Simulation summary

## SrLaInO4 [I4mm]
r²SCAN results
effective mass of electrons: 0.74 m_e

## hexagonal MoSe$_{2}$ [P$\bar{6}$m2, no. 187], at 1 GPa
r²SCAN+D3(BJ) results
effective mass of electrons: 0.58 m_e
expt.: MoSe2 (1H monolayer, P63/mmc): electron mass 0.8 m_e (monolayer, temperature dependence of Shubnikov-de Haas oscillation amplitude)

## Cd5OS4 [I-4m2]
DFT-LDA results
effective mass of electrons: 0.09 m_e

## trigonal Al$_{2}$TeO$_{6}$ [P$\bar{3}$1m, no. 162], +3% biaxial strain in the (11-20) plane, other dimensions held
GGA-PBEsol results
effective mass of electrons: 0.24 m_e

## orthorhombic MgPb$_{3}$Se$_{2}$Te$_{2}$ [Cmmm, no. 65]
DFT-LDA results
remark: doubtful: the gap is so narrow that the bands may be inverted
effective mass of electrons: 0.13 m_e

## spinel ZnGa2O4 [Fd-3m], +1.6% uniaxial strain along [001], other dimensions held
r²SCAN results
effective mass of electrons: 0.25 m_e

## hexagonal WMo$_{3}$Se$_{8}$ [P$\bar{6}$m2, no. 187], -3% biaxial strain in the (0001) plane
GFN1-xTB (tight binding) results
remark: doubtful: it relaxed to a cell whose proportions differ from the given one's by over 8%
effective mass of electrons: 0.79 m_e

## rhombohedral BaIn$_{2}$O$_{4}$ [R$\bar{3}$m, no. 166]
r²SCAN+rVV10 results
effective mass of electrons: 0.40 m_e

## rhombohedral In$_{2}$AsPO$_{6}$ [R3m, no. 160]
LMBJ results
effective mass of electrons: 0.56 m_e

## SrCaSnPbTe4 [P2/m]
GLLB-SC results
effective mass of electrons: 0.23 m_e

## cubic Cs$_{2}$KRhF$_{6}$ [Fm$\bar{3}$m, no. 225]
MS2 results
effective mass of electrons: 2.21 m_e

## monoclinic NS$_{3}$F [Pc, no. 7]
SOGGA11 results
remark: doubtful
effective mass of electrons: 1.85 m_e

## tetragonal Cd$_{2}$Zn$_{2}$SeTe$_{3}$ [P$\bar{4}$m2, no. 115]
GGA-PBEsol results
effective mass of electrons: 0.06 m_e

## thortveitite-type Zn$_{2}$V$_{2}$O$_{7}$, +3.6% shear strain between [010] and [100]
GLLB-SC results
remark: doubtful: the cells may differ in a second way, such as a distortion that only some of them made, so their differences needn't come from the stated change
effective mass of electrons: 2.32 m_e

## triclinic C$_{6}$H$_{6}$N$_{2}$O$_{2}$Te [P$\bar{1}$, no. 2], +2% biaxial strain in the (001) plane, other dimensions held
rVV10 results
effective mass of electrons: 2.12 m_e

## Ba2BiNbO6 [I4/m]
r²SCAN results
effective mass of electrons: 0.61 m_e